DFT results

compound, space group, case, experimental value, theory, remark, result
Mg2CdZnSe4, "Cm, #8", -, -, hybrid DFT (HSE06), -, calculated VBM–CBM gap 2.60 eV
ruthenium monoboride (RuB), "P-6m2, #187", +2% biaxial strain in the (10-10) plane, -, DFT (r2SCAN), -, lowest optical-branch frequency at the BZ center (negative for an imaginary mode) 491.6 cm^-1
TiNiCo4, "F-43m, #216", -, -, DFT (PBEsol), -, bulk elastic modulus 200 GPa
Ba2CN2Cl2, "C2/m, #12", -, -, N12, -, formation energy -1.57 eV per atom
In4N2PAs, "R3m, #160", -, -, r2SCAN+SOC, -, average volume per atom 20.9 A^3/atom
Ba2LaBiO6, "R-3, #148", -, -, DFT (PBEsol), -, mass per unit volume 7.122 g/cm3; average distance from each atom to its closest neighbor 2.253 angstrom; lattice constant a 6.233 angstrom; unit-cell edge length c 14.94 angstrom; average La-site bond length (6 nearest neighbors) 2.346 angstrom
Ga5P2As2Sb, "Imm2, #44", -, -, PET-OMAD-S (machine-learned potential), -, θD from elastic constants 319.6 K
TiSi3C4, "P-4m2, #115", at 8 GPa, -, hybrid DFT (HSE06), -, calculated VBM–CBM gap 1.88 eV
Cs2SeI4, "I4/mmm, #139", +3% biaxial strain in the (001) plane, -, DFT (r2SCAN), -, static relative permittivity 6.7
MoWSe3Te, P3m1, -, -, r2SCAN+rVV10, -, calculated lowest direct band-gap energy E_dir 1.310 eV
rock-salt scandium nitride, "Fm-3m, #225", +3% uniaxial strain along [111], -, DFT-LDA, -, lowest optical-branch frequency at the BZ center (negative for an imaginary mode) 292.1 cm^-1
BeZn2S2Se, "I-4m2, #119", -, -, PET-OMAD-S+D3(BJ) (machine-learned potential), without LO-TO splitting, maximum zone-center phonon frequency (no LO-TO splitting) 559 cm^-1
BaAu2, "P6/mmm, #191", -, -, DFT (PBEsol), doubtful, avg. Fermi velocity vF 6.200 10⁵ m/s
CuMnAs, "P4/nmm, #129", -3% biaxial strain in the (001) plane, "CuMnAs (tetragonal Cu2Sb type, P4/nmm): ordered moment 3.6 μB (film, for Mn, 300 K, neutron diffraction)", HSE12, not the ground state; doubtful: it relaxed to a cell whose proportions differ from the given one's by over 8%, "near-Fermi-level density of states (DOS, window half-width ≈ 0.2 eV) 0.134 states/eV per atom; degree of spin polarisation around EF -7.92 %; maximum local spin moment 4.580 μ_B; strain energy per atom 12.45 meV atom⁻¹; average of the two in-plane principal stresses (tension taken as positive) -4.269 GPa"
Cs2PbBr4, "C2/m, #12", +2% biaxial strain in the (010) plane, -, DFT (r2SCAN), -, largest Pb–ligand distance in the first coordination shell 3.067 angstrom; εzz (z normal to the (010) plane) -1.572 %
LaNiRuGe2, "I-4m2, #119", -, -, DFT (PBEsol), -, lowest optical-branch frequency at the BZ center (negative for an imaginary mode) 122.8 cm^-1; phonon resistivity ρph perpendicular to c at room temperature 30.54 micro-ohm cm; phonon-limited resistivity along the c axis at room temperature 13.34 micro-ohm cm; EPC constant λ 0.277; electron mean free path at room temperature 7.663 nm
CsAsTe2, "R3m, #160", -, -, DFT (PBEsol), -, average volume per atom 34.3 A^3/atom
MoW3N2, "Pmm2, #25", -, -, DFT (PBEsol), -, average volume per atom 11.9 A^3/atom
indium phosphate (InPO4), "C222_1, #20", -, -, DFT (PBEsol), -, static relative permittivity 5.7
CuAl3As2Se2, "P-4m2, #115", -, -, SCAN0, -, calculated VBM–CBM gap 2.94 eV
EuSb2O4I, "P4/mmm, #123", -, -, DFT (PBEsol), -, bulk elastic modulus 72 GPa
Li4ZrS4, I-42m, -, -, DFT (PBEsol), -, θD from elastic constants 298.6 K
RbAg3Se2, "P-3m1, #164", on the lattice of CsAg3Se2, -, hybrid DFT (HSE06), -, calculated lowest direct band-gap energy E_dir 2.991 eV
PtAuAg2, "P-6m2, #187", -, -, hybrid DFT (HSE06), -, calculated VBM–CBM gap 0.00 eV
Mg5ZnTe6, P-31m, -, -, HSE12s, -, calculated VBM–CBM gap 0.51 eV
TiNbAu, P-3m1, -, -, DFT (r2SCAN), -, c-axis resistivity–mean free path product 26.39 10⁻¹⁶ Ω m²
Ga3AlP2Sb2, "Cmm2, #35", +4.5% uniaxial strain along [001], -, DFT (PBEsol), doubtful: the gap is so narrow that the bands may be crossed or inverted, calculated lowest direct band-gap energy E_dir 0.103 eV
Sc3AlN4, Pm-3m, at 6 GPa, -, DFT (r2SCAN), without LO-TO splitting, maximum zone-center phonon frequency (no LO-TO splitting) 597 cm^-1
zinc-blende CdSe, F-43m, -1.5% uniaxial strain along [110], "unstrained CdSe (zincblende, F-43m): density 5.74 g/cm³ (300 K)", hybrid DFT (HSE06), -, mass per unit volume 5.509 g/cm3; average distance from each atom to its closest neighbor 2.654 angstrom; minimum first-shell coordination distance d_min of Cd 2.654 angstrom; largest Cd–ligand distance in the first coordination shell 2.658 angstrom; average transverse strain 0.512 %
Y2Sc2GaN5, "Immm, #71", -, -, SCAN, doubtful: it includes the strain energy of another functional's geometry, formation energy -1.60 eV per atom
SnSeTe, P-3m1, -1.5% biaxial strain in the (0001) plane, -, rVV10, without LO-TO splitting, maximum zone-center phonon frequency (no LO-TO splitting) 162 cm^-1
GeSi3, "P3m1, #156", +1.2% biaxial strain in the (0001) plane, -, ωB97X, -, calculated lowest direct band-gap energy E_dir 5.478 eV